First-principles data

Calculations on Na$_{2}$Mg$_{2}$NiGa [Fmmm] with PBE yield an enthalpy of formation of 0.1 eV per atom. Calculations on Hf$_{5}$S$_{6}$Se$_{2}$Te$_{2}$ [Cm] (+1% uniaxial deformation along [100]) with PBE+D3(BJ) yield a cell length a of 22.10 Å, a unit cell dimension b of 3.666 Å, a lattice parameter c of 9.160 Å, a density of 6.898 g cm⁻³, an average nearest-neighbor distance of 2.585 Å and a shortest bond length from Hf to its first coordination sphere of 2.507 Å. Calculations on an ultrathin sheet of CaSnO$_{2}$ (-1.6% in-plane biaxial strain) with HSE06@PBE yield an ionization potential of 4.4 eV. With PBE+D3(BJ), we obtain for InGaSeTe [R3m] a K$_{0}$ of 27 GPa. With r²SCAN+rVV10, we obtain for Ti$_{2}$IrPtSi$_{4}$ [Pm] (+0.5% uniaxial deformation along [010]) a N(E) within ~0.2 eV of E$_{F}$ of 0.419 states/eV per atom. With MACE-MPA-0 (machine-learned potential), we obtain for rock-salt SnSe [Fm-3m] a K$_{0}$ of 48 GPa. Experiment gives SnSe (GeS-type orthorhombic (Phase I), Pnma) a bulk modulus of 39.8 GPa (powder, 300 K, EOS fit to synchrotron XRD P-V data). With MACE-MPA-0 (machine-learned potential), we obtain for Cu$_{2}$I$_{3}$ [R$\bar{3}$c] (under an applied pressure of 8 GPa) a volume per atom of 24 Å³ per atom. Calculations on Ge$_{2}$N$_{2}$O [Cmc2$_{1}$] ((001) biaxial strain, ε$_{∥}$ = +3%, ε$_{⊥}$ = 0) with PBE yield an avg. in-plane stress (+ = tension) of 6.207 GPa. With r²SCAN, we obtain for Cd6SeSTe4 [P3] a volume per atom of 32 Å³ per atom. Calculations on AgBiF$_{4}$ [Cmmm] with PBE (remark: doubtful) yield a harmonic mean of the directional hole effective masses of 3.819 m_0. With PBEsol, we obtain for NiAg [R$\bar{3}$m] (+1.5% uniaxial deformation along [0001]) a cell length a of 2.680 Å, a lattice parameter c of 13.15 Å, a density of 10.14 g cm⁻³, an average nearest-neighbor distance of 2.680 Å, a shortest bond length from Ni to its first coordination sphere of 2.680 Å and a d$_{max}$ from Ni to its first coordination shell of 2.683 Å. Calculations on NaLiTa$_{2}$O$_{6}$ [Cmmm] with PBEsol (remark: without LO-TO splitting) yield a highest Γ-point phonon frequency of 904 cm^-1. Calculations on orthorhombic MgGeN$_{2}$ [Pna2$_{1}$] ((001) in-plane biaxial strain of +2%) with PBEsol yield a d$_{max}$ from N to its first coordination shell of 2.137 Å and an out-of-plane strain normal to (001) of -1.311 %. With PET-OMat-S (machine-learned potential), we obtain for Zn$_{6}$S$_{5}$Se [P$\bar{4}$m2] (+3% uniaxial deformation along [110]) a volume per atom of 21 Å³ per atom. Calculations on Y3Sc2InN6 [Cm] (+2% biaxial strain in the (001) plane, other dimensions held) with PBEsol yield a calculated E$_{g}$ of 0.5 eV. With PET-OMAD-S (machine-learned potential), we obtain for InSc$_{2}$AlN$_{4}$ [P3m1] (remark: without LO-TO splitting) a highest Γ-point phonon frequency of 738 cm^-1.